{"compound": "body-centered cubic Na", "method": "DFT-PBEsol", "DOS within ~0.2 eV of EF [states/eV per atom]": 0.457, "average vF [10⁵ m/s]": 10.70, "unscreened plasma energy averaged over polarisation directions [eV]": 6.045, "direction-averaged ρλ [10⁻¹⁶ Ω m²]": 13.91, "experiment": "plasma energy 5.7 eV (by fitting optical data)"}
{"compound": "HfAsN", "space_group": "No. 129", "method": "TM", "DOS within ~0.2 eV of EF [states/eV per atom]": 0.094}
{"compound": "Ir₅Si", "space_group": "No. 65", "system": "constrained to the Co₅Si lattice", "method": "DFT-HSE06", "DOS within ~0.2 eV of EF [states/eV per atom]": 0.419}
{"compound": "Ta5Fe", "space_group": "P4/mmm", "system": "+2.4% biaxial strain in the (100) plane, other dimensions held", "method": "HSEsol", "DOS within ~0.2 eV of EF [states/eV per atom]": 0.784, "spin polarization near the Fermi level [%]": 4.79, "maximum site-projected spin moment [μ_B]": 2.739, "strain energy per atom [meV atom⁻¹]": 24.24, "average in-plane stress (tensile positive) [GPa]": 8.725}
{"compound": "HfRuRhIn", "space_group": "No. 216", "method": "DFT (LDA)", "DOS within ~0.2 eV of EF [states/eV per atom]": 0.115}
{"compound": "Sb₄BNAs₄", "space_group": "No. 82", "method": "r2SCAN+rVV10", "DOS within ~0.2 eV of EF [states/eV per atom]": 0.033}
{"compound": "LaZnIn₂", "space_group": "No. 123", "method": "AM05", "DOS within ~0.2 eV of EF [states/eV per atom]": 0.427, "average vF [10⁵ m/s]": 6.546}
{"compound": "CuAl", "space_group": "No. 123", "method": "DFT (LDA)", "DOS within ~0.2 eV of EF [states/eV per atom]": 0.303, "average vF [10⁵ m/s]": 8.912}
{"compound": "NbV₃Ni₂", "space_group": "No. 42", "method": "DFT-HSE06", "DOS within ~0.2 eV of EF [states/eV per atom]": 0.769}
{"compound": "TaWS3Te", "space_group": "P3m1", "system": "+1% uniaxial strain along [1-100]", "method": "DFT-r2SCAN", "DOS within ~0.2 eV of EF [states/eV per atom]": 0.426}
{"compound": "SrAlPt₂Sn", "space_group": "No. 119", "method": "DFT-HSE06", "DOS within ~0.2 eV of EF [states/eV per atom]": 0.414}
{"compound": "Mo₂WAl", "space_group": "No. 225", "method": "r2SCAN-L", "DOS within ~0.2 eV of EF [states/eV per atom]": 0.872, "average vF [10⁵ m/s]": 4.228}
{"compound": "Sr2YScAg4Zn2", "space_group": "C222", "method": "WC", "DOS within ~0.2 eV of EF [states/eV per atom]": 0.906}
{"compound": "Ca2Pd3Ga", "space_group": "R-3m", "method": "AM05", "DOS within ~0.2 eV of EF [states/eV per atom]": 0.402}
{"compound": "Ge2SSe2Te", "space_group": "P3m1", "system": "on the lattice of Pt2SSe2Te", "method": "DFT (LDA)", "remark": "doubtful: it relaxed to a cell whose proportions differ from the given one's by over 8%", "DOS within ~0.2 eV of EF [states/eV per atom]": 0.498}
{"compound": "MoNb₂N₃", "space_group": "No. 8", "method": "revTPSS", "DOS within ~0.2 eV of EF [states/eV per atom]": 0.357}